DFT results

compound, symmetry, case, functional, calculated band gap [eV], expt.
Hf3InN, No. 221, -, HISS, 0.00, -
Ga2TeSe, R3m, -, TASK, 1.73, "GaTe0.5Se0.5 (alloy, monoclinic, C2/m): band gap = 1.8 eV (nanostructure, photoluminescence)"
Zr6AlN, R-3, -, HSE06 hybrid DFT, 0.00, -
In3Al3P2Sb4, No. 156, under an applied pressure of 1.5 GPa, HSE06 hybrid DFT, 0.25, -
ordered MgTe0.25S0.75, No. 8, -, r2SCAN meta-GGA, 2.51, -
IrPTe, No. 198, cell parameters taken from IrAsTe, DFT-LDA, 0.85, -
MgNbCuNi, No. 216, -, WC, 0.00, -
AlAs, P42/mnm, -, sX-LDA, 1.70, AlAs (F-43m): band gap = 2.16 eV (298 K)